* Bi₂MgO₄ in C2/m, monoclinic, pressure: 6 GPa: PBEsol directionally averaged hole effective mass (harmonic mean) 0.831 m_0
* GaCu₂Pd₄Y in R3̄m, rhombohedral: PBEsol heat of formation -0.53 eV per atom
* Zr2Ru3Ni in R-3m: SevenNet-l3i5 (machine-learned potential) shear modulus (VRH average) 28.97 GPa, isotropic Young's modulus in the Voigt–Reuss–Hill (VRH) scheme 82.70 GPa, c11 244.0 GPa, c12 182.5 GPa, c13 163.7 GPa, c33 209.4 GPa
* FeCo2Ga in Fm-3m, at 6 GPa: LDA V/N 10.6 Å3/atom [experiment: FeCo2Ga (Fm-3m) at ambient pressure: volume 11.80 Å³/atom (diffraction)]
* WTl₂F₆ in P3̄m1, trigonal: LDA heat of formation -2.42 eV per atom
* NiNbTa in Fmmm, orthorhombic: PBEsol V/N 15.2 Å3/atom
* Nb2ReS6 in Cm: rev-vdW-DF2 density of electronic states g(E) within roughly 0.2 eV on either side of the Fermi level 0.418 states/eV per atom
* CoMn₄Ta₅ in P4/mmm, tetragonal: HSE06 density of electronic states g(E) within roughly 0.2 eV on either side of the Fermi level 0.210 states/eV per atom, spin polarization near E_F 22.60 %, largest atomic spin magnetic moment 1.874 Bohr magnetons